Simulation summary

In the lab, InP (F-43m) shows a formation enthalpy of -70.2 kJ/mol (298 K, tin solution calorimetry). We ran HSE06 on cubic InP (space group F4̄3m) and found that its heat of formation is -0.3 eV/atom.